Within DFT-PBEsol, calcite CCaO$_3$ (R$\bar{3}$c) (at 2 GPa) is found to have a lowest optical phonon frequency at Γ (imaginary shown as negative) of 85.11 1/cm, an orientationally averaged electronic relative permittivity ε$_r$,∞ of 2.823, an orientationally averaged refractive index in the long-wavelength limit of 1.680 and a n$_e$ − n$_o$ of -0.196. In experiments on CCaO3 (R-3c) at ambient pressure, the electronic permittivity is 2.63 (in the basal plane, infrared reflectance), the refractive index is 1.58 (powder, average over orientations) and the size of the birefringence is 0.172 (chalk pigment).
A two-dimensional crystal of MoSSe was studied in GFN1-xTB (tight binding), where its lowest optical phonon frequency at Γ (imaginary shown as negative) equals 175.0 1/cm.
Within MACE-MPA-0 (machine-learned potential), CrMo$_2$N$_4$Ta (P$\bar{6}$m2) is found to have a lowest optical phonon frequency at Γ (imaginary shown as negative) of 93.29 1/cm.
Within PBEsol+D3, S$_2$SeTe$_3$Zn$_6$ (P31m) is found to have a lowest optical phonon frequency at Γ (imaginary shown as negative) of 36.23 1/cm.